Computed values

TaNbWMo (P4mm) by HSE -> volume 16.6 Å³ per atom
Li2Sn2Se3 (C2/m) by PET-OMAD-S (machine-learned potential) -> volume 23.3 Å³ per atom
PbMgSnTe3 (Imm2, orthorhombic) by HISS -> volume 31.0 Å³ per atom
ordered Ba2Si0.5Ge0.5S2Se2 (Pm, monoclinic) by GGA-PBEsol -> volume 27.9 Å³ per atom
BeAg2SiTe4 (I-42m, tetragonal) by HSE -> volume 28.2 Å³ per atom
ordered In0.25Ga0.5Al0.25Sb (Amm2, orthorhombic) by HSE -> volume 30.5 Å³ per atom
ordered In0.25Ga0.75P0.25As0.75 (R3m, rhombohedral), uniaxial strain ε = +2% along [1-100] by GGA-PBEsol -> volume 23.6 Å³ per atom
ordered CsNa1.5Li0.5As (Pm, monoclinic) by DFT-LDA -> volume 29.6 Å³ per atom
Au2Ag3 (R-3m) by EAM (force field) -> volume 16.8 Å³ per atom
ZrFe2Si2 (I4/mmm) by LDA+U -> volume 13.2 Å³ per atom
L12 Pt3In by GGA-PBEsol -> volume 15.9 Å³ per atom [experiment: volume 15.86 Å³/atom (diffraction)]
ordered Cd0.8Mg0.2Te (Imm2, orthorhombic) by GGA-PBEsol -> volume 34.0 Å³ per atom